At the SevenNet-0 (machine-learned potential) level, Rb2TiF4Cl2 (No. 12) shows a lowest optical phonon at the zone centre (negative if imaginary) of 41.27 cm⁻¹.
At the DFT-HSE06 level, ordered Hg0.5Cd0.5Se (No. 26) shows a calculated band gap of 0.7 eV.
At the EAM (force field) level, CoCu3 (No. 12) shows a highest zone-centre vibration of the computed cell of 290.6 cm⁻¹.
According to DFT-PBEsol, Ca4La4IrRu (I4/mmm) (+1% biaxial strain in the (001) plane) has a volume of 35 Å³/atom.
According to revTPSS, InAl3As2Sb2 (R3m) (at 1.5 GPa) has a volume of 27 Å³/atom.
At the DFT-HSE06 level, AgZnAsO4 (No. 82) shows a calculated band gap of 2.8 eV.
According to DFT-PBEsol, TiPd2Sn (No. 139) has a bulk modulus of 166 GPa.
At the SevenNet-l3i5 (machine-learned potential) level, Mn3Fe5 (No. 155) (remark: doubtful: it relaxed to a cell whose proportions differ from the given one's by over 8%) shows an energy of formation of 0.0 eV/atom.
At the DFT-r2SCAN level, ZrNi2Sn (No. 225) shows a density of 8.845 g/cm³, a mean distance to the nearest neighbour of 2.712 Å, a lattice constant a of 6.264 Å and a mean distance from the Zr site to its 8 nearest neighbours of 2.712 Å. When it is measured, the density is 8.82 g/cm³ (MnCu2Al type (Heusler), X-ray density, X-ray powder diffraction) and a = 6.266 Å (diffraction).
According to DFT-r2SCAN, Al4N3P (No. 8) (+1.5% [010]/[100] shear strain) (remark: without LO-TO splitting) has a top optical phonon of 661 cm-1.
At the vdW-DF-cx level, KSc2BiO6 (R3) (at 8 GPa) shows a volume of 13 Å³/atom.
According to DFT-r2SCAN, orthorhombic tridymite (SiO2) (No. 20) ((100)-plane biaxial strain: +2%, cell clamped out of plane) has an energy relative to the unstrained cell of 3.815 meV/atom and a mean in-plane stress, positive in tension of 2.048 GPa.
According to PET-OMAD-S (machine-learned potential), BaCdCuAs2 (No. 119) has a volume of 23 Å³/atom.
At the DFT-PBEsol level, AuVS2 (No. 166) shows a density of 8.014 g/cm³, a mean distance to the nearest neighbour of 2.325 Å, a lattice constant a of 3.139 Å, a lattice constant c of 22.73 Å and a mean distance from the V site to its 6 nearest neighbours of 2.321 Å.
According to DFT-r2SCAN, TiVAl2 (No. 139) has a volume of 15 Å³/atom.
According to SevenNet-l3i5 (machine-learned potential), CdAl2O4 (No. 111) has a volume of 14 Å³/atom.